Formula; Symmetry; Case; Method; Remark; Result; observed
GeS; R3m; (11-20) surface, 7.5 Å film; PBEsol+SOC; -; IP 4.88 eV; GeS (orthorhombic layered, Pnma): ionisation energy 5.74 eV (XPS)
monoclinic Nb₅CrCN₅; Pm, #6; Sb(Nb) (site 5 of 5), 1 out of 10; r2SCAN; not the ground state; "density of states N(E) averaged over approximately EF ± 0.4 eV 0.328 states/eV per atom; spin polarisation near the Fermi level 9.49 %; net spin magnetic moment per cell 6.248 μ_B; maximum atom-resolved spin moment 2.832 μ_B"; -
tetragonal Sr₅AgZn₄(110) slab; P4/mmm, #123; 5.4-Å-thick slab; PET-OMAD-S (machine-learned potential); -; surface energy 0.42 J m⁻²; -
MoRu2; -; (0001) film, about 13 Å thick; r2SCAN; -; density of states N(E) averaged over approximately EF ± 0.2 eV 0.951 states/eV per atom; -